Simulation summary

As measured, PdFe3 (Pm-3m) at ambient pressure has a volume of 13.91 Å³/atom (diffraction). With PBE, we obtain for L12 PdFe3 (under 3 GPa pressure, Pm-3m starting geometry) a mean atomic volume of 12.7 Å^3/atom. With PET-OMat-S (machine-learned potential), we obtain for ordered Sn0.5Si0.5O2 in #187 a mean atomic volume of 22.8 Å^3/atom. With r2SCAN, we obtain for LuYO3 in #156 (biaxial ε∥ = -3%, (0001) plane) a mean atomic volume of 12.8 Å^3/atom. Calculations on TiZrSr2O6 in #38 (8 GPa) with rigid-ion Morse (force field) (remark: doubtful) yield a mean atomic volume of 12.8 Å^3/atom. Calculations on PtCoTi2Si2 in #11 with SevenNet-0 (machine-learned potential) yield a mean atomic volume of 14.0 Å^3/atom. When ThGeO4 (I41/amd) is measured, the volume is 14.24 Å³/atom (diffraction). With PBEsol, we obtain for ThGeO4 in I41/amd a mean atomic volume of 14.3 Å^3/atom. Experiment gives Hf (P63/mmc) a volume of 22.38 Å³/atom (diffraction). With PBE, we obtain for hcp Hf in P63/mmc a mean atomic volume of 22.6 Å^3/atom. With LDA, we obtain for Sr2HfSnO6 in P4/m a mean atomic volume of 13.1 Å^3/atom. With PBEsol, we obtain for ordered Ge1.5Si1.5N4 in #9 (biaxial ε∥ = +1%, (001) plane) a mean atomic volume of 11.6 Å^3/atom. With SevenNet-0 (machine-learned potential), we obtain for Pb2BiTaO6 in P4/mmm a mean atomic volume of 15.7 Å^3/atom. Calculations on B4N3P in #8 with PET-OMat-S (machine-learned potential) yield a mean atomic volume of 7.3 Å^3/atom. With GFN1-xTB (tight binding), we obtain for SnSi3CGe3 in #8 (biaxial ε∥ = -2.25%, (001) plane) a mean atomic volume of 19.7 Å^3/atom. In the lab, unstrained Cd2Mn3O8 (C2/m) shows a volume of 11.22 Å³/atom (diffraction). With LDA, we obtain for Cd2Mn3O8 in C2/m (+3% biaxial strain in the (010) plane) a mean atomic volume of 11.1 Å^3/atom. In experiments on Ti2N (I41/amd), the volume is 12.58 Å³/atom (diffraction). Calculations on δ′-dititanium nitride with AM05 yield a mean atomic volume of 12.4 Å^3/atom. Calculations on ordered ZnS0.5Se0.5 in #115 with CHGNet 0.3.0+D3(BJ) (machine-learned potential) yield a mean atomic volume of 21.0 Å^3/atom. With PBE, we obtain for NbHf5C6 in #12 (biaxial ε∥ = +1.2%, (001) plane) a mean atomic volume of 12.5 Å^3/atom. Calculations on Mg4CdSSe4 in #44 with r²SCAN+D3(BJ) yield a mean atomic volume of 25.6 Å^3/atom. Calculations on TiSi (titanium monosilicide) in #65 (biaxial ε∥ = +3%, (100) plane) with r2SCAN yield a mean atomic volume of 14.8 Å^3/atom. Calculations on AlIn5As6 in #156 with PET-MAD-S 1.6+D3(BJ) (machine-learned potential) yield a mean atomic volume of 27.0 Å^3/atom. Calculations on Ti2TaBa3O9 in #123 with r2SCAN yield a mean atomic volume of 13.2 Å^3/atom. In the lab, unstrained BiSBr (Pnma) shows a volume of 26.00 Å³/atom (diffraction). With r²SCAN+D4, we obtain for demicheleite-(Br) (bismuth sulfobromide) (biaxial ε∥ = -2%, (010) plane) a mean atomic volume of 26.8 Å^3/atom. Calculations on VCaSrO4 in #107 (under uniaxial strain of -1.6% in the [001] direction) with PBEsol yield a mean atomic volume of 12.2 Å^3/atom. With PBE, we obtain for TaVC2 in R-3m a mean atomic volume of 10.2 Å^3/atom. Calculations on Nb3Sr2BaO9 in #164 with AM05 yield a mean atomic volume of 13.2 Å^3/atom. With PET-OMat-S (machine-learned potential), we obtain for VLi2Te2 in #115 a mean atomic volume of 26.7 Å^3/atom. Calculations on Nb2SrSnO6 in #123 with PBE yield a mean atomic volume of 13.4 Å^3/atom. As measured, YS (Fm-3m) has a volume of 20.65 Å³/atom (diffraction). With PBE, we obtain for rocksalt yttrium monosulfide a mean atomic volume of 21.1 Å^3/atom. With MACE-MPA-0+D3(BJ) (machine-learned potential), we obtain for ordered Hf0.25Zr0.75O2 in #8 a mean atomic volume of 15.0 Å^3/atom. Calculations on RuIr in P4/mmm with SevenNet-0 (machine-learned potential) yield a mean atomic volume of 14.2 Å^3/atom. Calculations on Al7CoTi4 in #44 (biaxial ε∥ = -3%, (001) plane) with PBE yield a mean atomic volume of 14.7 Å^3/atom. Calculations on SrAg4AsBi in R3m with PBEsol yield a mean atomic volume of 21.9 Å^3/atom. When CsVMo2O8 (P-3m1) at ambient pressure is measured, the volume is 18.45 Å³/atom (diffraction). Calculations on CsVMo2O8 in P-3m1 (at 2 GPa) with PBEsol yield a mean atomic volume of 17.3 Å^3/atom.